Calculated properties

r2SCAN+rVV10 predicts that Ag1 Cd2 Se4 Tl1 (Pmn21) has a volume of 28.6 Å^3/atom. DFT-r2SCAN predicts that Al1 Cd1 Cs1 Te3 (P2221) has a volume of 36.9 Å^3/atom. r2SCAN+U predicts that Ba2 Cr2 Fe4 O11 (C2) has a volume of 14.1 Å^3/atom. DFT-r2SCAN predicts that Fe1 H1 O2 (R3m) has a volume of 9.1 Å^3/atom. In experiments on Fe1 H1 O2 (Cmc21), the volume is 9.32 Å³/atom (diffraction).